Simulation summary

Zn4SbTe2I [I-42m], (101)-oriented surface by r2SCAN => surface energy γ 0.29 J/m^2
beta-cristobalite-type germanium dioxide [I-42d] by G₀W₀@r2SCAN, with spin-orbit coupling where it matters, averaged at 300 K, over all directions => ⟨mh*⟩ (G₀W₀) 4.94 m₀
half-Heusler HfIrSb [F-43m], temperature: 300 by r2SCAN => largest principal value of the r2SCAN BTE lattice thermal conductivity tensor at 300 K 22.33 W m-1 K-1, r2SCAN-BTE orientationally averaged lattice thermal conductivity at 300 K in the isotopically pure limit 22.82 W m-1 K-1, fractional four-phonon contribution to the inverse lifetime of heat-carrying phonons at 300 K from Boltzmann transport theory at the r2SCAN level 7.1 %, phonon mean free path at which the normalized cumulative κL reaches 0.5 (BTE with r2SCAN, T = 300 K) 55.1 nm, κph,a (300 K, r2SCAN BTE) 22.33 W m-1 K-1, b-axis κl at T = 300 K obtained by solving the BTE with the r²SCAN functional 22.33 W m-1 K-1
CuPt-ordered Ga2AsP [R3m] by r2SCAN+rVV10 => elastic shear modulus 53 GPa, modulus of elasticity in tension 130 GPa
AuS [C2/m], temperature: 300 by r2SCAN+rVV10 => largest principal value of the r2SCAN BTE lattice thermal conductivity tensor at 300 K 27.74 W m-1 K-1, r2SCAN-BTE orientationally averaged lattice thermal conductivity at 300 K in the isotopically pure limit 13.43 W m-1 K-1, fractional four-phonon contribution to the inverse lifetime of heat-carrying phonons at 300 K from Boltzmann transport theory at the r2SCAN level 11.9 %, phonon mean free path at which the normalized cumulative κL reaches 0.5 (BTE with r2SCAN, T = 300 K) 50.1 nm, κph,a (300 K, r2SCAN BTE) 2.70 W m-1 K-1, b-axis κl at T = 300 K obtained by solving the BTE with the r²SCAN functional 27.74 W m-1 K-1
LaPb3O [P4/nmm] by r2SCAN => heat of formation -1.38 eV atom⁻¹
Y3N2F2 [Cmcm] by r2SCAN+D4 (remark: the magnetic order is undecided) => net magnetic moment μ 0.08 μB per atom
Cs3BiTe3 [P2_13], (210)-oriented surface by r2SCAN+rVV10 (remark: perhaps lowered by a distortion) => surface energy γ 0.25 J/m^2
YIn4O6 [I4/mmm] by r2SCAN => bulk modulus K 105 GPa
HgCd2ZnSe4 [I-4] by r2SCAN+rVV10 => heat of formation -0.62 eV atom⁻¹
LiTb4Ga6Al6 [Im-3m] by r2SCAN, quasi-harmonic to first order => direction-averaged linear expansion coefficient αL(300 K) computed with the r2SCAN functional 15.2 ppm/°C, linear thermal expansivity α averaged from 300 K to 1000 K using the r2SCAN meta-GGA 16.2 ppm/°C, mode-averaged Grüneisen parameter at 300 K calculated with the r²SCAN functional 1.59, r2SCAN thermal pressure coefficient at 300 K 3.27 MPa/K
Mg2Cd2Te3Se [C2] by r2SCAN+rVV10 => net magnetic moment μ 0.00 μB per atom
chromium dioxide [I4/m] by r2SCAN+rVV10 => bulk modulus K 136 GPa [experiment: CrO2 (P42/mnm): bulk modulus 235 GPa (powder, high-pressure X-ray diffraction)]
TiWO4 [Cmmm], (112)-oriented surface by r2SCAN+rVV10 => workfunction 4.03 eV
LuBiS3 [Pnma] by r2SCANh, of the electrons alone, at long wavelengths => birefringence δ 0.032, refr. index 2.757
LiBeAlO3 [R3m] by r2SCAN => density 3.29 g/cm³, decomposition energy (negative if stable) 27 meV/atom, E_coh per atom 5.86 eV atom⁻¹
spinel ZnGa2O4 [Fd-3m], temperature: 300 by r2SCAN => lattice thermal conductivity along the c axis at 300 K (BTE, r2SCAN) 23.68 W m-1 K-1 [experiment: thermal conductivity 22.13 W/(m K) (spinel, single crystal, 298 K)]
Sr2B6O11 [P2/c] by r2SCAN+rVV10 => static εr 4.5
BeWO4 [P-43m] by r2SCAN+U => bulk modulus K 171 GPa
Ni2(TeO3)F2 [Pnma], temperature: 300 by Boltzmann equation in r2SCAN+U => mean fractional phonon linewidth ⟨Γ/ω⟩ at T = 300 K from r²SCAN+U 1.6 %, fraction of the lattice thermal conductivity from wave-like tunneling at 300 K in r2SCAN with a Hubbard U correction 7 %
MgInS2 [Fd-3m] by r2SCAN => heat of formation -1.01 eV atom⁻¹
Sm12Ni27Sb20 [Pmm2] by r2SCAN+rVV10 => volume 18.4 A^3/atom
KTaS2 [P6_3/mmc], (0001)-oriented surface by r2SCAN (remark: may be polar) => surface energy γ 1.10 J/m^2
Ag3Au5S4 [R-3m] by HSE06 => computed band gap Eg 1.50 eV